First-principles data

HoCo2B2 in I4/mmm | DFT (PBE) (remark: 4f moments left out) | net spin moment: 0.00 μB per atom
NaPS2 in Cc | HSE06 hybrid DFT | computed band gap: 2.64 eV
TiCuGe in Pnma | r2SCAN meta-GGA | atomic volume: 14.4 Å3/atom
MnSi(BO3)2 in R-3 | r²SCAN+U | largest site-resolved magnetic moment: 4.35 Bohr magnetons | spontaneous magnetization: 0.00 T | E(lowest non-FM order) − E(FM): -1 meV per magnetic atom
Li3ZnScS4 in Pm | DFT (PBEsol) | theoretical density: 2.70 g cm⁻³
Ce2SbP in R-3m | DFT (PBE) | net spin moment: 0.37 μB per atom
Mn3Br5 in Pm | PBE+U | theoretical density: 3.88 g cm⁻³
MnNi4Ge in F-43m | r²SCAN+rVV10 | theoretical density: 8.42 g cm⁻³ | cohesive energy: 4.56 eV/atom | N(E_F): 0.851 per eV per atom
Ca3BN3 in P4/mmm | r2SCAN meta-GGA | computed smallest direct gap: 0.90 eV
PdCrF6 in P-1 | r2SCAN meta-GGA | largest site-resolved magnetic moment: 2.18 Bohr magnetons | spontaneous magnetization: 0.00 T | E(lowest non-FM order) − E(FM): -21 meV per magnetic atom
Cs2CrO4 in C2/m, compare: structure | DFT (PBEsol) | volume calculated with the PBEsol functional: 20.99 Å3/atom | E_form at the PBEsol level: -2.062 eV/atom [observed: Cs2CrO4 (Pnma): volume = 20.71 Å³/atom (diffraction), formation enthalpy = -341.57 kcal/mol (298 K)]
CsMg2F5 in Imma | r2SCAN meta-GGA | theoretical density: 3.58 g cm⁻³ | E_compound − E_competing phases: 151 meV per atom | cohesive energy: 4.54 eV/atom